{"formula": "Ge2SiN4", "sg": "P21/m", "xc": "HSE06@PBE", "computed minimum direct energy gap [eV]": 4.309}
{"formula": "AuGa", "sg": "No. 62", "case": "(1 0 0) facet, 15.5 Å slab", "xc": "DFT-LDA", "remark": "doubtful: it includes the strain energy of another functional's geometry", "surface energy per unit area [J/m^2]": 1.2}
{"formula": "Ba4MgZnAs4", "sg": "I222", "case": "Cs substituting for Ba, 12.5% Cs", "xc": "GGA-PBE", "lattice parameter a [angstrom]": 6.646, "lattice parameter b [angstrom]": 7.131, "lattice parameter c [angstrom]": 13.75, "mean distance between the dopant and its 8 nearest neighbours [angstrom]": 3.602, "lattice volume change on a per-atom basis [%]": 1.621}
{"formula": "PtSn₄", "sg": "No. 68", "xc": "GGA-PBE", "atomic volume [Å³/atom]": 25, "experiment": "volume = 23.39 Å³/atom (diffraction)"}
{"formula": "SnSb₂S₂Te₂", "sg": "No. 166", "xc": "PET-OMAD-S (machine-learned potential)", "atomic volume [Å³/atom]": 26}
{"formula": "MnHg₂S₃", "sg": "No. 119", "case": "Hg-site Bi, 1/8 substitution", "xc": "AM05", "remark": "doubtful: it includes the strain energy of another functional's geometry", "substitution energy [eV]": 1.2}
{"formula": "K", "sg": "No. 229", "case": "(1 1 1) facet, 10.6 Å slab", "xc": "GGA-PBE", "surface energy per unit area [J/m^2]": 0.1, "experiment": "K (bcc, Im-3m): mean surface energy = 0.149 J/m²"}
{"formula": "Ta₂O₅", "sg": "No. 59", "case": "(0 1 0) facet, 19.5 Å slab", "xc": "GGA-PBEsol", "CBM depth below vacuum [eV]": 4.8, "experiment": "Ta2O5 (phase not stated): electron affinity = 3.3 eV"}
{"formula": "α-CsCl", "sg": "Pm-3m", "case": "(110) surface, 5.6 Å film", "xc": "r²SCAN", "CBM depth below vacuum [eV]": 0.6}
{"formula": "In3AlSb2As2", "sg": "Pmm2", "xc": "PBE0", "remark": "doubtful: it includes the strain energy of another functional's geometry", "formation energy referenced to the Pmm2 phases of In₃AlSb₄ and In₃AlAs₄ [meV atom⁻¹]": 34.02}
{"formula": "Hg2ZnTe3", "sg": "Imm2", "xc": "GGA-PBE", "atomic volume [Å³/atom]": 34}
{"formula": "ordered PbS₀.₅Se₀.₅", "sg": "No. 123", "case": "(1 1 0) facet, 6.0 Å slab", "xc": "DFT-LDA", "remark": "doubtful: it includes the strain energy of another functional's geometry", "surface energy per unit area [J/m^2]": 0.3}
{"formula": "NaAs", "sg": "No. 19", "xc": "GGA-PBEsol", "lattice parameter a [angstrom]": 5.921, "lattice parameter b [angstrom]": 6.188, "lattice parameter c [angstrom]": 10.47, "calculated density [g/cc]": 3.391, "average nearest-neighbor distance ⟨dNN⟩ [angstrom]": 2.706, "shortest interatomic contact [angstrom]": 2.464}
{"formula": "ordered In₀.₅Al₀.₂₅Ga₀.₂₅Sb", "sg": "No. 6", "xc": "DFT-LDA", "enthalpy of formation [eV/atom]": -0.1}
{"formula": "Fe₂Co₂PtNi", "sg": "No. 123", "xc": "EAM (force field)", "remark": "without LO-TO splitting", "highest-frequency Γ mode without LO–TO splitting [cm-1]": 285}
{"formula": "BiSbSe₃", "case": "2D form, in-plane strain εxx = εyy = +1.5%", "xc": "RPBE", "remark": "doubtful", "CBM depth below vacuum [eV]": 5.1}
{"formula": "IrPt", "case": "slab cut parallel to the (010) plane, thickness ≈ 8 Å, Co substituted for the outermost Ir", "xc": "GGA-PBEsol", "net magnetic moment μ [Bohr magnetons per atom]": 0.6}
{"formula": "Ni", "case": "(0 0 1) facet, 5.2 Å slab", "xc": "revPBE", "net magnetic moment μ [Bohr magnetons per atom]": 0.7}
{"formula": "CdS", "sg": "No. 164", "case": "S-site Se, 1/18 substitution", "xc": "HSE06@PBE", "computed maximum bandgap in the neighbourhood of the Fermi energy [eV]": 1.436, "computed HOMO-LUMO energy gap ΔEHL [eV]": 1.436, "experiment": "undoped CdS (wurtzite, P63mc): band gap = 2.5 eV"}
{"formula": "Bi₃SbTe₆", "sg": "No. 6", "case": "2D form, 1-layer", "xc": "DFT-LDA", "CBM depth below vacuum [eV]": 4.6}
{"formula": "MnCoSb₆", "sg": "No. 12", "case": "neutral Mn vacancy, 32-site supercell", "xc": "r²SCAN", "density of states within about 0.4 eV of the Fermi energy [states/eV per atom]": 0.348, "spin polarization near the Fermi level [%]": -37.37, "total magnetization of the cell [μ_B]": 7.358, "maximum spin magnetic moment on a single atom [μ_B]": 2.905}
{"formula": "NaSbTe₂", "sg": "No. 166", "xc": "GGA-PBEsol", "atomic volume [Å³/atom]": 31}
{"formula": "NbNiSi", "sg": "No. 216", "case": "(1 1 0) facet, 9.9 Å slab", "xc": "GGA-PBEsol", "WF [eV]": 4.6}
{"formula": "Sr₆N₂BiSb", "sg": "No. 225", "xc": "r²SCAN0", "computed E_gap [eV]": 1.9}